DFT results

wurtzite CdTe [P6₃mc, no. 186] (+3% (0001) biaxial strain) was studied in Stillinger-Weber (force field) (remark: without LO-TO splitting), where its ω_max(Γ) equals 164 cm^-1. As measured, unstrained CdTe (F-43m) has a highest zone-centre phonon of 141 cm⁻¹ (Raman scattering).
Within PBEsol, Pb₂ZrSnO₆ [I4/m, no. 87] is found to have a cell volume per atom of 14 Å³/atom.
2H-GaSb was studied in PBE+D3(BJ) (remark: doubtful: it includes the strain energy of another functional's geometry), where its heat of formation equals -0.1 eV per atom. Experimentally, GaSb (F-43m) has a formation enthalpy of -41.8 kJ/mol (298 K).
Within PBEsol, CoPt [Imm2, no. 44] is found to have a net magnetization of 1.1 μB/atom. When CoPt (L1_0, P4/mmm) is measured, the saturation moment per atom is 0.95 μB (sample only partially ordered, neutron diffraction).
ordered InP₀.₂Sb₀.₈ [R3m, no. 160] was studied in PBE, where its unit-cell edge length a equals 4.600 Å, its unit-cell parameter c equals 56.36 Å, its volumetric mass density equals 5.266 g/cm^3 and its mean NN distance equals 2.781 Å.
Within PBEsol, ordered GaAs₀.₈₇₅P₀.₁₂₅ [P3m1, no. 156] (-1.6% (0001) biaxial strain) (remark: without LO-TO splitting) is found to have an ω_max(Γ) of 365 cm^-1.
TaMoAs₂I₂ [Cm, no. 8] was studied in PBE+D3(BJ), where its cell volume per atom equals 22 Å³/atom.
CoNiGeSi [P2₁, no. 4] (-2% (001) biaxial strain) was studied in PBEsol, where its calculated bandgap energy equals 0.0 eV.
Within PBE, ZrTaCu₂ [P4mm, no. 99] (at 4 GPa) is found to have a DOS within ~0.4 eV of EF of 0.859 states/eV per atom.
Pb₂TiMnO₆ [Fm3̄m, no. 225] was studied in LDA (remark: not the ground state; doubtful), where its CBM effective mass equals 0.66 m_0.
YScLa2O6 [P-3m1] was studied in r2SCAN, where its heat of formation equals -3.4 eV per atom.
Within PET-OMat-S+D3(BJ) (machine-learned potential), ZnTe [F-43m] is found to have a cell volume per atom of 28 Å³/atom. Experimentally, ZnTe (F-43m) has a volume of 28.22 Å³/atom (diffraction).
Within PBE, GeSn5O6 [P4mm] is found to have a calculated minimum direct band gap of 1.384 eV.
ordered Si₀.₆₂₅Ge₀.₃₇₅ [P4̄3m, no. 215] (-2.25% strain along the [110] axis, no transverse cell relaxation) was studied in GFN1-xTB (tight binding), where its strain energy Es equals 5.321 meV/atom and its uniaxial stress (+ tensile, − compressive) equals -3.374 GPa.
Within HSE06@PBE, Sr₂BiTaO₆ [Pmm2, no. 25] is found to have a calculated bandgap energy of 2.7 eV.
Pt₂Co₂GeSi₃ [Pm, no. 6] (+2.4% (001) biaxial strain) was studied in PBEsol, where its cell volume per atom equals 14 Å³/atom.
Hf₃VO₈ [P4̄m2, no. 115] (at 6 GPa) was studied in PBEsol, where its net magnetization equals 0.1 μB/atom.
Hf₄CrN₅ [I4/m, no. 87] ((001) plane strained biaxially by -3%, remaining dimensions unchanged) was studied in PBEsol (remark: doubtful), where its strain energy Es equals 50.40 meV/atom.
Within PBE, ScGe₃B₃ [R3m, no. 160] (remark: doubtful: it includes the strain energy of another functional's geometry) is found to have a heat of formation of 0.5 eV per atom.
Te-I (+2% strain along the [112̄0] axis, no transverse cell relaxation) was studied in PBE+D3(BJ), where its mean NN distance equals 2.911 Å, its smallest first-neighbour distance of tellurium equals 2.911 Å and its maximum distance from Te to its first-shell neighbors equals 2.916 Å.
Within PBEsol, In3AlO6 [R3] (+5.4% shear strain between [1-100] and [0001]) (remark: doubtful) is found to have a directionally averaged hole effective mass (harmonic mean) of 2.524 m_0.
Within PBEsol, CsLuF₄ [R3̄m, no. 166] is found to have an elastic stiffness c44 of 29.17 GPa, a Hill-averaged Poisson ratio of 0.302, a longitudinal wave speed cL in a polycrystal of 3.915 km s⁻¹, a polycrystalline transverse sound velocity of 2.085 km s⁻¹ and a Debye temperature ΘD from the average sound velocity of 269.4 K.
Within LDA, Nb4GeC3 [P-43m] is found to have a heat of formation of 0.2 eV per atom.
GeScInS₄ [R3m, no. 160] was studied in LDA, where its cell volume per atom equals 20 Å³/atom.
An isolated sheet of PbHgSe₂ (biaxial in-plane strain ε = -0.75%) was studied in PBEsol, where its directionally averaged hole effective mass (harmonic mean) equals 0.103 m_0, its strain energy Es equals 0.942 meV/atom and its average in-plane stress σ2D (+ tensile, − compressive) equals -0.480 N/m.
CdHg₂SeTe₂ [P3m1, no. 156] was studied in PBEsol, where its elastic stiffness c44 equals 11.93 GPa, its Hill-averaged Poisson ratio equals 0.358, its longitudinal wave speed cL in a polycrystal equals 2.943 km s⁻¹, its polycrystalline transverse sound velocity equals 1.382 km s⁻¹ and its Debye temperature ΘD from the average sound velocity equals 145.0 K.
Within PBE, Hf2Zr3O10 [I4/mmm] is found to have a unit-cell edge length a of 3.606 Å, a unit-cell parameter c of 25.50 Å, a volumetric mass density of 7.919 g/cm^3, a mean NN distance of 2.205 Å, a smallest first-neighbour distance of hafnium of 2.201 Å and a maximum distance from Hf to its first-shell neighbors of 2.201 Å.
Nb₅V₂C₃N₄ [Imm2, no. 44] was studied in PBE, where its DOS within ~0.4 eV of EF equals 0.541 states/eV per atom.
Within revTPSS, LiAgClBr [P4/mmm, no. 123] is found to have a directionally averaged hole effective mass (harmonic mean) of 0.576 m_0.
ZnSnF6 [Pm] (+2% biaxial strain in the (100) plane) was studied in PBE+D3(BJ), where its calculated minimum direct band gap equals 1.825 eV.
KAgI2 [P-3m1] was studied in PET-MAD-S 1.6 (machine-learned potential), where its elastic stiffness c44 equals 9.59 GPa, its Hill-averaged Poisson ratio equals 0.351, its longitudinal wave speed cL in a polycrystal equals 2.562 km s⁻¹, its polycrystalline transverse sound velocity equals 1.229 km s⁻¹ and its Debye temperature ΘD from the average sound velocity equals 125.5 K.
MgAg₂In [Fm3̄m, no. 225] was studied in PET-MAD-S 1.6 (machine-learned potential), where its cell volume per atom equals 19 Å³/atom.